First-principles data

Ru3Pt3Ga (space group P4/nmm, no. 129); DFT (r2SCAN) (remark: the magnetic order is undecided); magnetization M 0.00 μB per atom
KNa2CdBiO (space group Cmcm, no. 63); r2SCAN+rVV10; modulus of rigidity (G) 11 GPa; Young's modulus E 29 GPa
Ba2Ru2ZnSb4 (space group I4mm, no. 107); DFT (r2SCAN); cell volume per atom 27.4 A^3/atom
calcite-type AlBO3 (space group R-3c, no. 167); AFQMC on the volume (with the RPA's size correction); volume from auxiliary-field quantum Monte Carlo 7.93 A^3/atom; auxiliary-field quantum Monte Carlo correction to the volume 0.3 %; AFQMC bulk modulus 221 GPa; vs measured: volume 7.91 Å³/atom (diffraction), bulk modulus 207.2 GPa (synchrotron powder XRD in a diamond anvil cell at room temperature)
CuSiO3 (space group Pmma, no. 51); r2SCAN+U+rVV10; magnetization M 0.00 μB per atom
KBa2RuNb2O9 (space group P-3m1, no. 164); DFT (r2SCAN); modulus of rigidity (G) 100 GPa; Young's modulus E 253 GPa
GeSb2S7 (space group P1, no. 1); r2SCAN+rVV10; cell volume per atom 25.7 A^3/atom
PdSi6 (space group P-3m1, no. 164); DFT (r2SCAN); formation energy from the elements -0.11 eV per atom